Calculations on the (010) surface of Ni2InTe [Pbcm] (10.2 Å film) with HSE12 yield a theoretical electronic band gap of 0.00 eV.

As measured, LaLuO3 (Pnma) has an optical gap of 5.6 eV (at an unstated temperature, on a single crystal). With RS-DDH, we obtain for lanthanum lutetium oxide (LaLuO3) [C2/m, #12] a theoretical electronic band gap of 6.01 eV.

Calculations on the (11-20) surface of Na3LaCl6 [R-3] (7.0 Å film) with HSE06 yield a theoretical electronic band gap of 6.24 eV.

Calculations on a Nb5Te(010) slab [Cmmm, #65] (20.6 Å film) with PBEsol yield a theoretical electronic band gap of 0.00 eV.

Measurements on LiAlSe2 (Pna21) find a band gap of 3.6 eV (powder, optical band gap). With HSE06, we obtain for lithium aluminum selenide (LiAlSe2) [I-42d, #122] a theoretical electronic band gap of 4.00 eV.

Calculations on the (100) surface of SnZn2Sb2 [I4cm] (16.6 Å film) with optPBE-vdW yield a theoretical electronic band gap of 0.00 eV.

Calculations on CuPtNi2Al4 [C2/m, #12] with HSE06 yield a theoretical electronic band gap of 0.00 eV.

Calculations on a (001) slab of americium(II) iodide (AmI2) [P21/c, #14] (7.6 Å film) with r2SCAN yield a theoretical electronic band gap of 0.51 eV.